Calculated properties

## lithium tantalate (R3̄c, no. 167), -2.25% uniaxial strain along [1-100]
GGA-PBEsol results
unit cell dimension a: 5.101 Å
c-axis length: 13.76 Å
ρ: 7.481 g/cm³
average nearest-neighbor distance: 1.942 Å
smallest first-neighbour distance of oxygen: 1.931 Å
first-shell O bond distance (max.): 1.984 Å
expt.: unstrained LiTaO3 (R3c): density = 7.3 g/cm³; unstrained LiTaO3 (trigonal, R-3c): a = 5.22, c = 13.763 Å

## CaPbZr₂O₆ (Amm2, no. 38), at 8 GPa
GGA-PBEsol results
unit cell dimension a: 4.073 Å
b-axis length: 7.957 Å
c-axis length: 8.019 Å
ρ: 6.718 g/cm³
average nearest-neighbor distance: 2.111 Å
smallest first-neighbour distance of zirconium: 2.002 Å

## gray antimony (Sb), at 0.5 GPa
GGA-PBEsol results
unit cell dimension a: 4.317 Å
c-axis length: 10.99 Å
ρ: 6.843 g/cm³
average nearest-neighbor distance: 2.927 Å
smallest first-neighbour distance of antimony: 2.927 Å
first-shell Sb bond distance (max.): 3.276 Å
expt.: Sb (hexagonal, R-3m) at ambient pressure: density = 6.69 g/cm³ (293 K); Sb (rhombohedral, R-3m) at ambient pressure: a = 4.31, c = 11.25 Å

## BaPbZr₂O₆ (Pmm2, no. 25), -3% biaxial strain in the (001) plane
GGA-PBEsol results
unit cell dimension a: 4.040 Å
b-axis length: 8.074 Å
c-axis length: 4.355 Å
ρ: 7.282 g/cm³
average nearest-neighbor distance: 2.139 Å
smallest first-neighbour distance of barium: 2.760 Å

## titanium nitride
GGA-PBE results
unit cell dimension a: 4.247 Å
ρ: 5.364 g/cm³
average nearest-neighbor distance: 2.124 Å
expt.: a = 4.23 Å, density = 5.4 g/cm³ (cubic, 293 K)

## CoCuSi₄ (R3̄m, no. 166), +4.5% biaxial strain in the (0001) plane
GGA-PBEsol results
unit cell dimension a: 4.026 Å
c-axis length: 18.21 Å
ρ: 4.576 g/cm³
average nearest-neighbor distance: 2.339 Å
smallest first-neighbour distance of silicon: 2.270 Å
first-shell Si bond distance (max.): 2.850 Å

## chalcopyrite MgSiP2 (I-42d), -0.8% uniaxial strain along [001]
GGA-PBEsol results
unit cell dimension a: 5.752 Å
c-axis length: 9.996 Å
ρ: 2.297 g/cm³
average nearest-neighbor distance: 2.321 Å
smallest first-neighbour distance of phosphorus: 2.247 Å
first-shell P bond distance (max.): 2.247 Å
expt.: unstrained MgSiP2 (I-42d): a = 5.72, c = 10.11 Å; unstrained MgSiP2 (chalcopyrite, I-42d): density = 2.296 g/cm³ (X-ray)

## PbSi₄CGe₄ (R3m, no. 160), at 3 GPa
LDA results
unit cell dimension a: 3.440 Å
c-axis length: 55.20 Å
ρ: 5.478 g/cm³
average nearest-neighbor distance: 2.258 Å
average of the 4 shortest interatomic distances from the Pb site: 3.159 Å

## ScFe3Mn3Sn6 (P6mm)
GGA-PBE results
unit cell dimension a: 5.406 Å
c-axis length: 8.955 Å
ρ: 7.983 g/cm³
average nearest-neighbor distance: 2.744 Å
smallest first-neighbour distance of tin: 2.704 Å
first-shell Sn bond distance (max.): 3.047 Å

## hcp molybdenum, at 6 GPa
GGA-PBEsol results
unit cell dimension a: 2.711 Å
c-axis length: 4.784 Å
ρ: 10.46 g/cm³
average nearest-neighbor distance: 2.711 Å
average of the 12 shortest interatomic distances from the Mo site: 2.785 Å
expt.: Mo (bcc, Im-3m) at ambient pressure: density = 10.22 g/cm³ (293 K)

## Ge₂As₂Te₅ (P3̄m1, no. 164), +1.5% uniaxial strain along [11-20]
rev-vdW-DF2 results
unit cell dimension a: 4.157 Å
c-axis length: 16.56 Å
ρ: 6.197 g/cm³
average nearest-neighbor distance: 2.914 Å
smallest first-neighbour distance of arsenic: 2.854 Å
first-shell As bond distance (max.): 3.037 Å
expt.: unstrained Ge2As2Te5 (trigonal, P-3m1): a = 4.084, c = 17.01 Å, density = 6.3 g/cm³ (X-ray density)

## Au₃Ag₅ (Pm, no. 6), +1% uniaxial strain along [100]
GGA-PBEsol results
unit cell dimension a: 6.924 Å
b-axis length: 2.840 Å
c-axis length: 6.846 Å
ρ: 13.96 g/cm³
average nearest-neighbor distance: 2.840 Å
smallest first-neighbour distance of gold: 2.840 Å

## NiCuAl₂ (Imm2, no. 44), +0.5% uniaxial strain along [001]
GGA-PBEsol results
unit cell dimension a: 2.743 Å
b-axis length: 7.764 Å
c-axis length: 4.759 Å
ρ: 5.774 g/cm³
average nearest-neighbor distance: 2.479 Å
smallest first-neighbour distance of nickel: 2.474 Å

## Hg₃S₂Te (C2, no. 5)
PBE+D3(BJ) results
unit cell dimension a: 7.669 Å
b-axis length: 4.216 Å
c-axis length: 9.686 Å
ρ: 8.421 g/cm³
average nearest-neighbor distance: 2.466 Å
angle between the a and c axes of the conventional cell: 92.14 °

## Co₂PtPd (Cmmm, no. 65), spins ferromagnetic
GGA-PBE results
unit cell dimension a: 5.365 Å
b-axis length: 7.448 Å
c-axis length: 2.680 Å
ρ: 13.01 g/cm³
average nearest-neighbor distance: 2.657 Å

## TiPdSi₂ (Pmc2₁, no. 26), -2.4% uniaxial strain along [001]
GGA-PBEsol results
unit cell dimension a: 3.770 Å
b-axis length: 4.782 Å
c-axis length: 6.367 Å
ρ: 6.090 g/cm³
average nearest-neighbor distance: 2.443 Å
smallest first-neighbour distance of titanium: 2.449 Å

## Cu₈VO₆ (P6₃cm, no. 185)
PBE+U results
unit cell dimension a: 6.150 Å
c-axis length: 11.72 Å

## MgZn₂S₃ (P3m1, no. 156), +3% biaxial strain in the (0001) plane
LDA results
unit cell dimension a: 3.914 Å
c-axis length: 9.180 Å
ρ: 3.426 g/cm³
average nearest-neighbor distance: 2.325 Å
smallest first-neighbour distance of zinc: 2.296 Å
first-shell Zn bond distance (max.): 2.359 Å

## CuZnCr₄O₈ (F4̄3m, no. 216)
PBE+U results
unit cell dimension a: 8.472 Å

## scandium tantalate (Cmc2₁, no. 36)
GGA-PBEsol results
unit cell dimension a: 3.718 Å
b-axis length: 15.72 Å
c-axis length: 5.199 Å
ρ: 6.338 g/cm³
average nearest-neighbor distance: 1.957 Å

## HfZr₃O₈ (C2/m, no. 12), -3% uniaxial strain along [010]
GGA-PBEsol results
unit cell dimension a: 9.783 Å
b-axis length: 6.270 Å
c-axis length: 4.893 Å
ρ: 6.419 g/cm³
average nearest-neighbor distance: 2.070 Å
smallest first-neighbour distance of oxygen: 2.060 Å

## BP (P-6m2)
rev-vdW-DF2 results
unit cell dimension a: 3.213 Å
c-axis length: 7.111 Å
ρ: 2.183 g/cm³
average nearest-neighbor distance: 1.855 Å
minimum B–neighbor distance d_min: 1.855 Å
expt.: BP (cubic, F-43m): density = 2.9 g/cm³ (298 K)

## Er₃Ni₆Al₂ (Im3̄m, no. 229)
GGA-PBE results
unit cell dimension a: 8.849 Å
expt.: a = 8.88 Å (Ce3Ni6Si2 type)

## TaVO₅ (P2₁/m, no. 11)
r²SCAN results
unit cell dimension a: 3.917 Å
b-axis length: 3.722 Å
c-axis length: 12.40 Å
ρ: 5.731 g/cm³
average nearest-neighbor distance: 1.796 Å
angle between the a and c axes of the conventional cell: 90.09 °

## AgCu₂Sb (P3m1, no. 156), -1.5% uniaxial strain along [11-20]
GGA-PBE results
unit cell dimension a: 4.363 Å
c-axis length: 13.02 Å
ρ: 8.386 g/cm³
average nearest-neighbor distance: 2.631 Å
smallest first-neighbour distance of silver: 2.526 Å
first-shell Ag bond distance (max.): 3.349 Å

## WMo₃S₄Se₄ (Pm, no. 6)
PBE+D3(BJ) results
unit cell dimension a: 5.557 Å
b-axis length: 3.213 Å
c-axis length: 12.50 Å
ρ: 6.815 g/cm³
average nearest-neighbor distance: 2.442 Å
angle between the a and c axes of the conventional cell: 90.89 °

## lead hafnate (P4mm, no. 99)
GGA-PBE results
unit cell dimension a: 4.163 Å
c-axis length: 4.238 Å
ρ: 9.807 g/cm³
average nearest-neighbor distance: 2.161 Å

## Li2MgCrF7 (Ima2)
PBE+U results
unit cell dimension a: 10.55 Å
b-axis length: 6.785 Å
c-axis length: 7.486 Å

## TaCr₅N₆ (P6̄m2, no. 187), at 3 GPa
GGA-PBE results
unit cell dimension a: 2.737 Å
c-axis length: 15.82 Å
ρ: 8.497 g/cm³
average nearest-neighbor distance: 2.044 Å
smallest first-neighbour distance of chromium: 2.030 Å
first-shell Cr bond distance (max.): 2.040 Å

## AgLiCuS2 (I-4m2)
GGA-PBEsol results
unit cell dimension a: 3.639 Å
c-axis length: 11.77 Å
ρ: 5.169 g/cm³
average nearest-neighbor distance: 2.440 Å
smallest first-neighbour distance of lithium: 2.302 Å
first-shell Li bond distance (max.): 2.573 Å

## Rb₂Mg₈YLuSb₈ (C2/m, no. 12), +2% biaxial strain in the (001) plane
GGA-PBEsol results
unit cell dimension a: 15.53 Å
b-axis length: 9.502 Å
c-axis length: 11.14 Å
ρ: 4.480 g/cm³
average nearest-neighbor distance: 2.925 Å
smallest first-neighbour distance of magnesium: 2.807 Å

## ScVGe₄ (F222, no. 22), +1% biaxial strain in the (010) plane
GGA-PBE results
unit cell dimension a: 5.148 Å
b-axis length: 8.700 Å
c-axis length: 9.018 Å
ρ: 6.354 g/cm³
average nearest-neighbor distance: 2.694 Å
smallest first-neighbour distance of vanadium: 2.700 Å